Formula & Space group & Case & Theory & Remark & Result & observed \\
\hline
ordered SnSi1.5Ge1.5C & R3m & - & r²SCAN & - & atomic volume 19.2 Å³ per atom & - \\
ordered SnSe1.75S0.25 & R3m & - & PET-OMat-S (machine-learned potential) & - & Hill shear modulus 21.96 GPa; Young's modulus (Voigt–Reuss–Hill average) 53.71 GPa; max. Γ phonon freq. (computed cell) 265.8 cm-1; mixing enthalpy with respect to Fd-3m SnS2 and Fd-3m SnSe2 3.057 meV atom⁻¹ & - \\
ZrGa2-type TiAl2(010) surface & - & thickness t = 6.1 Å & PET-OMAD-S (machine-learned potential) & - & surface energy σ 1.71 J m⁻² & - \\
Al4GeO8 & C2/m & - & GGA-PBEsol & - & computed maximum bandgap in the neighbourhood of the Fermi energy 3.876 eV; computed gap between the highest occupied and lowest unoccupied levels 3.876 eV & - \\
ordered Ba0.5Ca0.5FCl & Imma & - & PBE+D4 & - & electron effective mass m* 0.45 m0 & - \\
In & - & (111) film, slab thickness of about 9 Å & GGA-PBEsol & - & unit cell dimension a 5.264 Å; mean nearest-neighbour (NN) spacing 3.158 Å; thickness between the outermost atoms 7.116 Å & - \\
Si3GeC2 & Cc & - & PBE+D3(BJ) & doubtful: it includes the strain energy of another functional's geometry & formation energy 0.09 eV/atom & - \\
Cd5HgS3TeSe2 & Pm & - & HSE06 & doubtful: it includes the strain energy of another functional's geometry & mixing enthalpy with respect to Pm Cd5HgS3Te3 and Pm Cd5HgS3Se3 1.116 meV atom⁻¹ & - \\
Fe3CoPdNi & Amm2 & Pt substituting for Pd, 25% Pt & AM05 & - & mean density of states in a window of roughly ±0.4 eV centred on E_F 0.970 states/eV per atom; spin polarization around the Fermi energy -53.90 %; total spin magnetic moment of the cell 42.43 μB; largest single-site spin moment (m_max) 2.803 μB & - \\
alpha-SnSe & Pnma & sheet, 4-layer slab & HSE06@PBE & - & conduction band minimum below the vacuum level 3.52 eV & SnSe (orthorhombic (GeS-type, Pnma)): electron affinity = 4.03 eV ((100) face, photoemission plus optical absorption) \\
Sn2SSe & P21/m & sheet, 2 layers & vdW-DF-cx & - & conduction band minimum below the vacuum level 3.65 eV & - \\
VReSi4 & C2/m & - & r²SCAN & doubtful: it includes the strain energy of another functional's geometry & formation energy -0.43 eV/atom & - \\
HfSTe & - & sheet & SCAN & - & vacuum work function 5.01 eV & - \\
NbWS4 & - & sheet & GGA-PBEsol & - & mean density of states in a window of roughly ±0.4 eV centred on E_F 0.426 states/eV per atom & - \\
Na2PdC2(11-20) surface & P-3m1 & thickness t = 8.9 Å & GGA-PBEsol & - & conduction band minimum below the vacuum level 3.15 eV & - \\
ordered Ge0.625Si0.375 & P3m1 & - & rev-vdW-DF2 & - & formation energy 0.05 eV/atom & - \\
CuSnO2 & P4mm & - & r²SCAN+SOC & - & mean density of states in a window of roughly ±0.2 eV centred on E_F 0.311 states/eV per atom; average electron speed at the Fermi level 4.182 10⁵ m/s & - \\
MgSc & R-3m & - & GGA-PBEsol & - & unit cell dimension a 3.223 Å; cell length c 15.52 Å & - \\
Ga3PAs2 & Imm2 & (100) surface, 7.9 Å film & GGA-PBEsol & - & mean nearest-neighbour (NN) spacing 2.369 Å; height difference between the highest and lowest nuclei in the film 6.499 Å; minimum atomic pair distance r_min 2.324 Å & - \\
InAl2(10-10) surface & P-3m1 & thickness t = 10.6 Å & GGA-PBE & - & vacuum work function 4.05 eV & - \\
InGa2Al3As6 & P1 & - & GGA-PBEsol & - & unit cell dimension a 4.060 Å; cell parameter along the b axis 7.034 Å; cell length c 10.74 Å & - \\
Rb2PbCl6 & Fm-3m & Ga incorporated on the Pb sublattice (Ga_Pb), 1 of 4 replaced & r²SCAN & doubtful: the cell's symmetry or starting geometry may have kept it from a lower structure & largest single-site spin moment (m_max) 0.111 μB & - \\
Li2PtH4 & I4/mmm & neutral Pt vacancy (V_Pt), 28 atoms per supercell & r²SCAN & - & average nearest-neighbor outward relaxation at the defect site -0.362 Å; maximum change in position of a host atom 1.105 Å & - \\
Ge2N2O(010) surface & Cmc2_1 & thickness t = 11.7 Å & HSE06@PBE & - & computed E_gap 2.87 eV & - \\